Simulation summary

We ran HSE on CoPt5 (P4/mmm, No. 123) (remark: doubtful: it includes the strain energy of another functional's geometry) and found that its formation energy is -0.2 eV/atom.

We ran LDA on a 2D sheet of platinum(IV) sulfide (Pbca, No. 61) (4-layer) and found that its computed band gap is 1.1 eV. Experiment gives PtS2 (1T layered, P-3m1) a band gap of 1.03 eV (few layers, film, 3.8 nm, 77 K, STS).

When ordered Nb2CSi0.5Ge0.5 (P-6m2, No. 187) is calculated with r2SCAN+D3(BJ), the density of states within about 0.2 eV of the Fermi level is 0.337 states/eV per atom.

When a neutral Cd monovacancy (site 1 of 4) in ordered Cd0.8Zn0.2Te (Cm, No. 8) (30-atom simulation cell, with respect to the elemental phases) is calculated with r²SCAN (remark: doubtful), the formation energy is 2.8 eV.